Computed values

* orthorhombic SiAs2 [Pbam]: HSE06+D3(BJ) calculated largest energy gap near the Fermi level 1.144 eV, calculated ε(lowest unoccupied) − ε(highest occupied) 1.144 eV
* CCdFKO₃ [#188], substitutional Ba on the K site (Ba(K)), 1 in 6: HSE calculated largest energy gap near the Fermi level 4.484 eV, calculated ε(lowest unoccupied) − ε(highest occupied) 0.000 eV; vs experiment: undoped CCdFKO3 (P-6m2): optical gap 5.46 eV (powder, UV-vis diffuse reflectance)
* Cd₅STe₅Zn [#156], substitutional Cu on the Cd site (Cu(Cd)) (site 4 of 5), 1 in 15: HSE calculated largest energy gap near the Fermi level 1.374 eV, calculated ε(lowest unoccupied) − ε(highest occupied) 0.000 eV
* Sb₂Se₂Te [#160], substitutional S on the Te site (S(Te)), 1 in 7: HSE06+D3(BJ) calculated largest energy gap near the Fermi level 0.375 eV, calculated ε(lowest unoccupied) − ε(highest occupied) 0.375 eV
* BaSr2Sc2O6 [I4/mmm], neutral Sr interstitial, 33-atom cell: GGA-PBEsol calculated largest energy gap near the Fermi level 2.044 eV, calculated ε(lowest unoccupied) − ε(highest occupied) 0.000 eV
* C₂La₂N₄O [#15], substitutional Br on the O site (Br(O)), 1 in 6: DD-PBE0 calculated largest energy gap near the Fermi level 2.423 eV, calculated ε(lowest unoccupied) − ε(highest occupied) 2.060 eV, total spin magnetic moment of the cell 1 μB, highest spin moment of any atom 0.095 μB
* MgP2 [Pna21], Te substituting for P (site 2 of 2), 1 in 16: HSE calculated largest energy gap near the Fermi level 1.049 eV, calculated ε(lowest unoccupied) − ε(highest occupied) 0.000 eV
* InBiTe [Pnma], Sb substituting for Te, 6.25% Sb: HSE calculated largest energy gap near the Fermi level 0.842 eV, calculated ε(lowest unoccupied) − ε(highest occupied) 0.000 eV
* disilver trioxide [#43]: GGA-PBEsol calculated largest energy gap near the Fermi level 0.412 eV, calculated ε(lowest unoccupied) − ε(highest occupied) 0.412 eV
* gunningite (H₂O₅SZn), neutral H monovacancy (V(H)), 36-atom cell: HSE calculated largest energy gap near the Fermi level 4.215 eV, calculated ε(lowest unoccupied) − ε(highest occupied) 2.063 eV, total spin magnetic moment of the cell 1 μB, highest spin moment of any atom 0.403 μB
* Ba4N2HI [R-3m]: HSE calculated largest energy gap near the Fermi level 2.004 eV, calculated ε(lowest unoccupied) − ε(highest occupied) 2.004 eV
* B₂BaGa₂O₇ [#63]: BLYP calculated largest energy gap near the Fermi level 4.320 eV, calculated ε(lowest unoccupied) − ε(highest occupied) 4.320 eV
* Ga₅InP₆ [#25], neutral P monovacancy (V(P)) (site 1 of 4), 24-atom cell: r2SCAN0 calculated largest energy gap near the Fermi level 0.506 eV, calculated ε(lowest unoccupied) − ε(highest occupied) 0.000 eV
* BrCl₅Cs₂Ge [#107], substitutional Se on the Br site (Se(Br)), 1 in 4: r2SCAN0 (remark: doubtful) calculated largest energy gap near the Fermi level 2.649 eV
* Ge₄Si₇Sn [#156]: HSE calculated largest energy gap near the Fermi level 0.356 eV, calculated ε(lowest unoccupied) − ε(highest occupied) 0.356 eV
* thortveitite-type scandium digermanate [#12], substitutional W on the Sc site (W(Sc)), 1 in 8: PBE0 calculated largest energy gap near the Fermi level 3.538 eV, calculated ε(lowest unoccupied) − ε(highest occupied) 3.054 eV, total spin magnetic moment of the cell 3 μB, highest spin moment of any atom 2.309 μB